Calculated properties

[HSE12s] Ga5YLa4 (101) in P4/mmm, 7.2 Å film: calculated band gap = 0.00 eV
[HSE06+D3] ZnPS3 in R-3, 2D slab, 4 layers: calculated lowest direct bandgap = 3.724 eV
[r2SCAN+D3(BJ)-ATM] V2Mo2S3Se5 in Pm: average DOS within approximately ±0.4 eV of the Fermi level = 0.491 states/eV per atom
[DFT (PBEsol)] NiRuSc2 (110) in P4/mmm, 9.0 Å film: work function Φ = 4.01 eV
[r2SCAN meta-GGA] Ba2GeBi5 in I4mm, neutral vacant Bi site (Va_Bi) (5-fold site), 32-atom cell, from the pure elements: energy of formation = 0.34 eV
[r2SCAN meta-GGA] GaPt12Mn3 in P4/mmm: highest spin moment of any atom = 4.136 Bohr magnetons
[HSE06 hybrid DFT] BiYSe in P4/nmm (remark: doubtful: the k-mesh, or the interpolation on it, may be too coarse): average DOS within approximately ±0.4 eV of the Fermi level = 0.066 states/eV per atom
[r2SCAN0] copper(I) tetrachloroaluminate in I-4, Ge on the Al site (Ge_Al), 1 in 5: calculated largest gap near EF = 2.464 eV, calculated highest occupied to lowest unoccupied eigenvalue gap = 2.157 eV, total magnetization of the cell = 1 Bohr magnetons, highest spin moment of any atom = 0.230 Bohr magnetons; vs measured: undoped CuAlCl4 (P-42c): optical gap = 4.39 eV (powder, diffuse reflectance)
[HSE06 hybrid DFT] Na3BaSr2AsSb2 in Amm2: heat of formation = -0.97 eV atom⁻¹
[DFT-LDA] SnIrNb6 in Pm-3, Pb on the Sn site (Pb_Sn), 1 in 4 (remark: doubtful: it includes the strain energy of another functional's geometry): substitution energy E_sub = 1.24 eV
[DFT-LDA] Zr2O (001) in P42/mnm, 6.5 Å film (remark: doubtful: it includes the strain energy of another functional's geometry): surface formation energy = 2.09 J m-2
[PBEsol+D3(BJ)] InAlS3 in Cmc21: heat of formation = -0.95 eV atom⁻¹
[r2SCAN meta-GGA] MgZnSnO4 in Cm: a = 10.53 angstrom, length of lattice vector b = 6.046 angstrom, cell parameter along the c axis = 6.149 angstrom
[r2SCAN meta-GGA] ordered In0.5Ga0.5S (010) in P21/m, 11.0 Å film: surface formation energy = 0.28 J m-2
[r2SCAN meta-GGA] AuCoSr2N in P4/mmm, Ga on the Au site (Ga_Au), 1 in 6: average DOS within approximately ±0.4 eV of the Fermi level = 0.447 states/eV per atom
[r2SCAN meta-GGA] CoZrGe in P4/nmm: average DOS within approximately ±0.4 eV of the Fermi level = 0.639 states/eV per atom
[DFT (PBEsol)] CsAlTe2 in C2: calculated largest gap near EF = 2.169 eV, calculated highest occupied to lowest unoccupied eigenvalue gap = 2.169 eV
[PET-OMAD-S (machine-learned potential)] GaInS3 in P61, neutral vacant S site (Va_S) (site 1 of 3), 30-atom cell, from the pure elements: energy of formation = 2.17 eV
[HSE06 hybrid DFT] ZnRuHf2 (110) in P4/mmm, 9.1 Å film: calculated band gap = 0.00 eV
[RS-DDH] Sn3Zr2S10 in P-3m1, Bi on the Sn site (Bi_Sn) (site 2 of 2), 1 in 9: calculated largest gap near EF = 0.549 eV, calculated highest occupied to lowest unoccupied eigenvalue gap = 0.000 eV
[DFT (PBEsol)] Ga2NiPtSr in Cmme, Cu on the Ni site (Cu_Ni), 1 in 6: average DOS within approximately ±0.4 eV of the Fermi level = 0.513 states/eV per atom
[r2SCAN meta-GGA] Cu5Ag2 (100) in I4/mmm, 4.1 Å film: average DOS within approximately ±0.2 eV of the Fermi level = 0.281 states/eV per atom
[HSE06 hybrid DFT] Au4PdSc (010) in C2/m, 4.3 Å film: calculated band gap = 0.00 eV
[PBEsol+DMFT] dimolybdenum carbide in P-31m, Hf on the Mo site (Hf_Mo), 1 in 18: long-time d-shell moment in the paramagnet (maximum over sites) = 0.120 Bohr magnetons, maximum short-time (τ = 0) d-shell moment = 1.750 Bohr magnetons
[HSE06 hybrid DFT] Sc2YMgO in P4/mmm, neutral vacant O site (Va_O), 30-atom cell, from the pure elements (remark: doubtful: it includes the strain energy of another functional's geometry): energy of formation = 6.59 eV
[MGGAC] Au5Ni, (100)-oriented film, about 13 Å thick ({100} on the underlying tetragonal axes): work function Φ = 4.93 eV
[DFT (PBEsol)] AuCo2Zr2 (100) in P4/mbm, 3.4 Å film: net magnetization = 0.19 Bohr magnetons per atom
[PBEsol0] arsenic(V) sulfide in C2/c, Sn on the As site (Sn_As), 1 in 8: calculated highest occupied to lowest unoccupied eigenvalue gap = 1.848 eV, total magnetization of the cell = 1 Bohr magnetons, highest spin moment of any atom = 0.282 Bohr magnetons
[r2SCAN meta-GGA] Ga3ZnCo4 in R-3m (remark: doubtful: the cells may be in different spin or electronic states, so their differences needn't come from the stated change): average DOS within approximately ±0.2 eV of the Fermi level = 0.301 states/eV per atom
[HSE06 hybrid DFT] Mn3PdPt2Fe2 in C2/m: net magnetization = 2.49 Bohr magnetons per atom
[DFT (PBEsol)] Mo5Ti3Ta in Cm: heat of formation = -0.10 eV atom⁻¹
[DFT (PBEsol)] ZnTe in F-43m, P substituting for Zn, 1 in 16: substitution energy E_sub = 3.37 eV